Calculated properties

Formula	Space group	Case	Theory	Remark	Result	experimental value
L12 Ni₃Fe	-	+2% biaxial strain in the (001) plane	GGA-PBE	-	total magnetic moment per atom 1.22 μ_B/atom	unstrained Ni3Fe (Pm-3m): saturation moment per atom = 1.183 μB (magnetic induction)
LaBiFe2O6	R3	-	GGA-PBE	-	lattice parameter a 5.618 Å; c lattice constant 13.79 Å; crystallographic density Dx 7.344 g/cm³; ⟨dNN⟩ 2.047 Å; minimum first-shell distance around Fe 1.939 Å; longest Fe bond length in the first coordination shell 2.155 Å	-
InB₇N₈	Amm2	-	LDA	doubtful: it includes the strain energy of another functional's geometry	enthalpy of formation -1.01 eV per atom	-
Na₄FeO₃	Cc	spins alternating (001) planes	HSE06	-	calculated direct band gap 2.751 eV; maximum local spin moment 3.586 μB	-
ReSTe	P6₃mc	-	PBE+D3(BJ)	-	density of states N(E) averaged over approximately EF ± 0.2 eV 0.771 states/eV per atom	-
PdPt₃SiGe₃	Pm	-1.5% biaxial strain in the (001) plane	GGA-PBEsol	-	density of states N(E) averaged over approximately EF ± 0.2 eV 0.295 states/eV per atom; elastic strain energy 5.387 meV per atom; mean in-plane stress (negative in compression) -3.433 GPa	-
Mn2Fe3Ni7	Fmmm	-	r²SCAN	doubtful: it relaxed to a cell whose proportions differ from the given one's by over 8%	total magnetic moment per atom 1.80 μ_B/atom	-
Ta₂Se₅	Pmmn	-	GGA-PBEsol	doubtful	direction-averaged optical dielectric constant 10.18; long-wavelength index of refraction (isotropic average) 3.191	-
InGa₂Al₃P₆	Pm	+1% biaxial strain in the (010) plane	HSE06@PBE	-	calculated direct band gap 2.140 eV	-
NbS₂	-	two-dimensional structure	SevenNet-l3i5 (machine-learned potential)	-	lowest Γ-point phonon frequency excluding acoustic modes (imaginary reported as negative) 143.4 1/cm	-
Ti₂Ag	I4/mmm	+1.5% uniaxial strain along [110]	EAM (force field)	-	lowest Γ-point phonon frequency excluding acoustic modes (imaginary reported as negative) 107.4 1/cm	-
Al₃V₃P₈	R3	-	GGA-PBE	-	density of states N(E) averaged over approximately EF ± 0.4 eV 0.412 states/eV per atom; spin polarization near EF 82.12 %; maximum local spin moment 2.498 μB	-
Mg₂InAl₃O₈	R3̄m	-1.5% biaxial strain in the (10-10) plane	SevenNet-l3i5 (machine-learned potential)	-	elastic strain energy 4.975 meV per atom; mean in-plane stress (negative in compression) -5.053 GPa	-
SmCo₂Al₃	P6/mmm	+1.5% biaxial strain in the (0001) plane, other dimensions held	r²SCAN	doubtful	density of states N(E) averaged over approximately EF ± 0.2 eV 1.130 states/eV per atom; spin polarization near EF 15.14 %	-
NbCu	P6₃/mmc	-	GGA-PBE	-	calculated bandgap 0.00 eV	-
ScInBN₃	P3m1	-	PET-MAD-S 1.6 (machine-learned potential)	-	lowest Γ-point phonon frequency excluding acoustic modes (imaginary reported as negative) -578.6 1/cm	-
ZrMoMn₂Ru₄	R3̄m	+1.5% biaxial strain in the (0001) plane	GGA-PBEsol	-	calculated bandgap 0.00 eV	-
Cu₂GaAlO₄	P3̄m1	-	revPBE+D3(BJ)	doubtful	directional harmonic mean hole mass ⟨1/mh*⟩⁻¹ 1.781 m0	-
24R-SiC	R3m	+1.5% shear strain between [1-100] and [0001]	Tersoff (force field)	-	elastic strain energy 1.357 meV per atom; shear stress τ 2.872 GPa	-
Sr₂ZrRuO₆	Amm2	at 2 GPa	WC	doubtful	density of states N(E) averaged over approximately EF ± 0.2 eV 0.367 states/eV per atom; maximum local spin moment 0.707 μB	-
SnSiO4	P2	-	GGA-PBEsol	-	crystallographic density Dx 3.933 g/cm³; ⟨dNN⟩ 1.716 Å; lattice parameter a 5.752 Å; b-axis length 4.987 Å; c lattice constant 9.313 Å; angle β between the conventional lattice vectors a and c 91.78 deg	-
TiO₂	P3₂21	-1.6% biaxial strain in the (0001) plane	rev-vdW-DF2	-	elastic strain energy 3.358 meV per atom; mean in-plane stress (negative in compression) 0.806 GPa	-
Li2O	Fm-3m	at 4.5 GPa	r²SCAN	-	lattice parameter a 4.506 Å; crystallographic density Dx 2.168 g/cm³; ⟨dNN⟩ 1.951 Å; minimum first-shell distance around Li 1.951 Å; longest Li bond length in the first coordination shell 1.951 Å; relative volume variation -4.273 %	Li2O (Fm-3m) at ambient pressure: density = 2.023 g/cm³; Li2O (antifluorite, Fm-3m) at ambient pressure: a = 4.628 Å
WMo3Te8	Imm2	at 1.5 GPa	rev-vdW-DF2	-	calculated direct band gap 0.899 eV	-